Ca₄MnFeN₄ in Cm by HSE06 (remark: not the ground state; doubtful) → calculated bandgap energy 0.72 eV
MgScPtCu in F-43m by HSE06 → V/N 16.6 Å³ per atom
CaRu₂P₂ in I4/mmm, with the lattice vectors of YbRu₂P₂ by HSE06 → density of states within about 0.2 eV of the Fermi energy 0.204 states/eV per atom
Al₃P₂N in P-4m2 by PET-MAD-S 1.6 (machine-learned potential) → V/N 16.4 Å³ per atom
tantalum nitride in P-62m, (0001) biaxial strain, ε = -0.8% by r²SCAN+D3(BJ)+SOC → V/N 11.1 Å³ per atom; vs experiment: unstrained TaN (P-62m): volume = 11.34 Å³/atom (diffraction)
potassium lanthanum sulfide in R-3m by PBEsol → calculated bandgap energy 2.54 eV; vs experiment: KLaS2 (R-3m): band gap = 3.82 eV (doped, band edge in photoluminescence excitation)
Al₆WO₁₂ in R-3 by HSE06 → calculated bandgap energy 4.21 eV
YPd2Al3 in P6/mmm, +3% biaxial strain in the (10-10) plane, other dimensions held by r2SCAN → lowest zone-center optical phonon frequency (negative if imaginary) 108.1 cm^-1
Au₂ZnSiS₄ in I-42m by PBEsol → V/N 20.0 Å³ per atom
Ga₂AlInAs₃Sb in Cm by HSE06 → calculated min. direct gap 0.979 eV
SnPbScI₇ in Cm by PBEsol → elastic Debye temperature θ_D 122.3 K
SrTiSb in I4/mmm, (110) biaxial strain, ε = -0.5% by r2SCAN (remark: without LO-TO splitting) → top zone-centre optical mode 220 cm^-1